Computed values

* MgAl2GeO6 (#146): PBEsol (remark: without LO-TO splitting) highest-frequency Γ mode without LO–TO splitting 715 cm-1
* Ga3AlN3Sb (#160): PET-OMat-S (machine-learned potential) (remark: without LO-TO splitting) highest-frequency Γ mode without LO–TO splitting 503 cm-1
* ScGaAl2N4 (#25): vdW-DF2 (remark: without LO-TO splitting) highest-frequency Γ mode without LO–TO splitting 673 cm-1
* ZrS2 (R-3m), at 1 GPa: HSE06+D3(BJ) (remark: without LO-TO splitting) highest-frequency Γ mode without LO–TO splitting 345 cm-1 [measured: ZrS2 (1T trigonal, P-3m1) at ambient pressure: highest zone-centre phonon = 334 cm⁻¹ (300 K, micro-Raman spectroscopy)]
* Ba2CaScSb2 (#115): r2SCAN (remark: without LO-TO splitting) highest-frequency Γ mode without LO–TO splitting 212 cm-1
* Mg2Cd3Se5 (I-4m2): r2SCAN (remark: without LO-TO splitting) highest-frequency Γ mode without LO–TO splitting 317 cm-1
* TaNbMo4 (#164): PBEsol (remark: without LO-TO splitting) highest-frequency Γ mode without LO–TO splitting 258 cm-1
* AgCdAsS4 (#82), in the AgZnAsS4 lattice: PBEsol (remark: without LO-TO splitting) highest-frequency Γ mode without LO–TO splitting 387 cm-1
* cubic MnZrF6 (Fm-3m), -1% biaxial strain in the (001) plane: PBEsol (remark: without LO-TO splitting) highest-frequency Γ mode without LO–TO splitting 643 cm-1
* MoTlOCl4 (#5): rVV10 (remark: without LO-TO splitting) highest-frequency Γ mode without LO–TO splitting 835 cm-1
* Ca2PdNiZn (#44), at a pressure of 20 GPa: PET-MAD-S 1.6 (machine-learned potential) (remark: without LO-TO splitting) highest-frequency Γ mode without LO–TO splitting 309 cm-1
* RbMgTlF4 (#107): r2SCAN (remark: without LO-TO splitting) highest-frequency Γ mode without LO–TO splitting 444 cm-1
* ZnHfN2 (#156): HSE06 (remark: without LO-TO splitting) highest-frequency Γ mode without LO–TO splitting 712 cm-1
* PbTa2O6 (#123), uniaxial [001] strain of +2.25%, laterally clamped: r2SCAN (remark: without LO-TO splitting) highest-frequency Γ mode without LO–TO splitting 822 cm-1
* AcSCl (#216), +1% (111) biaxial strain, out-of-plane dimension fixed: BEEF-vdW (remark: without LO-TO splitting) highest-frequency Γ mode without LO–TO splitting 208 cm-1
* InGaS3 (#36), +0.75% equibiaxial strain in (010): PET-OMat-S+D3(BJ) (machine-learned potential) (remark: without LO-TO splitting) highest-frequency Γ mode without LO–TO splitting 372 cm-1
* Ti2Ge5C7 (#160), -2.4% equibiaxial strain in (0001): PBEsol (remark: without LO-TO splitting) highest-frequency Γ mode without LO–TO splitting 781 cm-1
* Mg2Sc2MoWO8 (#12), [010] axis strained uniaxially by +1.5%: r2SCAN (remark: not the ground state; without LO-TO splitting) highest-frequency Γ mode without LO–TO splitting 655 cm-1
* Pd2Ni (#139), [001] axis strained uniaxially by +2%: PBEsol (remark: without LO-TO splitting) highest-frequency Γ mode without LO–TO splitting 236 cm-1
* Ruddlesden-Popper Ba2ZrO4 (#139), at a pressure of 9 GPa: r2SCAN+D3(BJ) (remark: without LO-TO splitting) highest-frequency Γ mode without LO–TO splitting 598 cm-1
* ZrSi2CGe2 (#44), +1.5% equibiaxial strain in (100): PET-OMat-S (machine-learned potential) (remark: without LO-TO splitting) highest-frequency Γ mode without LO–TO splitting 730 cm-1
* TiNbRu3Ag (#38): PBEsol (remark: without LO-TO splitting) highest-frequency Γ mode without LO–TO splitting 267 cm-1
* HgZn5Se6 (#156): PBEsol (remark: without LO-TO splitting) highest-frequency Γ mode without LO–TO splitting 239 cm-1
* ScRuCo2C (#123), +2% equibiaxial strain in (001): PET-OMat-S (machine-learned potential) (remark: without LO-TO splitting) highest-frequency Γ mode without LO–TO splitting 583 cm-1
* cubic RbCaBr3: PET-MAD-S 1.6 (machine-learned potential) (remark: without LO-TO splitting) highest-frequency Γ mode without LO–TO splitting 215 cm-1
* HfSn2S6 (#148): rVV10 (remark: without LO-TO splitting) highest-frequency Γ mode without LO–TO splitting 311 cm-1
* RbNaS (#187): PBEsol (remark: without LO-TO splitting) highest-frequency Γ mode without LO–TO splitting 260 cm-1
* α-TiPt, +1% equibiaxial strain in (001): PBEsol (remark: without LO-TO splitting) highest-frequency Γ mode without LO–TO splitting 245 cm-1
* TiPt4Al (#65): PET-MAD-S 1.6 (machine-learned potential) (remark: without LO-TO splitting) highest-frequency Γ mode without LO–TO splitting 362 cm-1
* NbRu3Si4 (#146): r2SCAN (remark: without LO-TO splitting) highest-frequency Γ mode without LO–TO splitting 435 cm-1
* Sb2Se3 (P-3m1): r2SCAN+D3(BJ) (remark: without LO-TO splitting) highest-frequency Γ mode without LO–TO splitting 212 cm-1 [measured: Sb2Se3 (orthorhombic Pbnm, Pnma): highest zone-centre phonon = 213.3 cm⁻¹ (single crystal, Raman spectroscopy)]
* Sn5SSe4 (#12): PBEsol (remark: without LO-TO splitting) highest-frequency Γ mode without LO–TO splitting 175 cm-1